DFT results

Task: estimate the DFT-LDA result for SnSi2CGe2 (space group P3m1).
Answer: min. optical phonon freq. at Γ (imag. as negative) 70.12 cm^-1

Task: estimate the GGA-PBE result for FePd (space group C2/m).
Answer: ρ 9.697 g/cc, mean nearest-neighbor separation 2.554 Å, a-axis length 9.143 Å, b lattice parameter 2.757 Å, unit-cell edge length c 4.609 Å and cell angle beta (conventional cell) 106.9 degrees

Task: estimate the SevenNet-l3i5 (machine-learned potential) result for Ca2TaHfO6 (space group P4/mmm) (under 2.5 GPa pressure).
Answer: mean atomic volume 13.2 Å³/atom

Task: estimate the GGA-PBE result for Mg2Zn3O5 (space group I-4m2) (under 6 GPa pressure).
Answer: theoretical minimum direct band gap 1.634 eV
As measured, Zn0.6Mg0.4O (alloy, wurtzite, P63mc) has an optical gap of 4.35 eV (film, 298 K, approximate, excitonic absorption edge, barrier layers, optical transmittance).

Task: estimate the rVV10 result for MgO.
Answer: mean atomic volume 9.6 Å³/atom
Experimentally, it has a volume of 9.31 Å³/atom (296 K, diffraction).

Task: estimate the GGA-PBE result for La2ScLuO6 (space group P4/mmm) (on the lattice of La2ScGaO6).
Answer: mean nearest-neighbor separation 2.143 Å and average distance from the Lu site to its 6 nearest neighbors 2.016 Å

Task: estimate the PET-MAD-S 1.6+D3(BJ) (machine-learned potential) result for TaNbO5 (space group Pmm2) (+1.8% shear strain between [010] and [100]).
Answer: E_strain 0.244 meV per atom and shear stress 0.326 GPa

Q: What does PBE+D3 give for Li3Bi (space group P63/mmc)?
A: The directionally averaged hole effective mass (harmonic mean) is 0.241 m0.